compound	space group	system	experiment	method	remark	result
Ni₄CoRu₂	Imm2, No. 44	-	-	r2SCAN	doubtful	average volume per atom 12 A^3/atom
C22H24S2	P-1	-	-	HSE06+D3	-	lattice parameter a 4.530 Å; b-axis lattice constant 7.632 Å; lattice parameter c 13.24 Å; density 1.302 g/cm3; avg. NN distance r_NN 1.166 Å; shortest center-to-vertex distance in the S coordination polyhedron 1.720 Å
AlGa₃P₃As	Pmm2, No. 25	-	-	PBEsol	-	v_t (polycrystal) 3.476 km/s; Debye temperature Θ_D from the average sound velocity 417.8 K
carbon disulphide	P4₂/mnm, No. 136	+0.75% (001) biaxial strain	unstrained CS2 (Cmce): highest zone-centre phonon 1530 cm⁻¹ (ATR infrared)	vdW-DF	without LO-TO splitting	highest optical phonon frequency at Γ 1484 cm-1
NbBiSr₂O₆	C2/m, No. 12	-	-	r2SCAN	-	average volume per atom 15 A^3/atom
Pd₆TiY	Pmm2, No. 25	cell parameters taken from YTiAu₆	-	HSE06	-	calculated electronic band gap 0.0 eV
Pb4SSe3	Cmmm	-	-	r2SCAN	-	Debye temperature Θ_D from the average sound velocity 210.5 K
AlInAg₂S₂TeSe	P1, No. 1	-	-	r2SCAN	-	electron effective mass 0.15 m_0
Rh₈V	I4/mmm, No. 139	under 3 GPa pressure	-	PBEsol	-	average volume per atom 13 A^3/atom
Ni3Te4	R-3m	-	-	HSE06	-	D(E) averaged from about 0.2 eV below to about 0.2 eV above E_F 0.521 states/eV per atom
CoPd3	R-3m	-	CoPd3 (phase not stated): ordered moment 2 μB (for Co, neutron diffraction)	LDA	-	D(E) averaged from about 0.2 eV below to about 0.2 eV above E_F 1.103 states/eV per atom; mean Fermi speed 3.515 10⁵ m/s; spin polarization around the Fermi energy -43.11 %; largest local spin magnetic moment μ_spin 1.984 μB; orbital magnetic moment of the most magnetic element 0.119 μB
NiZr₃Ge₂Si₂	Pmm2, No. 25	under 20 GPa pressure	-	PBEsol	-	D(E) averaged from about 0.2 eV below to about 0.2 eV above E_F 0.379 states/eV per atom
LaLi₂SbTe₃S	Pm, No. 6	-	-	r2SCAN	-	direction-averaged hole mass m_h (harmonic mean) 0.326 m_0
Hf₃Te₂Se	R32, No. 155	-	-	optPBE-vdW	without LO-TO splitting	highest optical phonon frequency at Γ 190 cm-1
CuThNO	P4/nmm, No. 129	-	-	r2SCAN	-	average volume per atom 13 A^3/atom
Ni9InSn2	P-6m2	-	-	LDA	-	net magnetic moment μ 0.3 Bohr magnetons per atom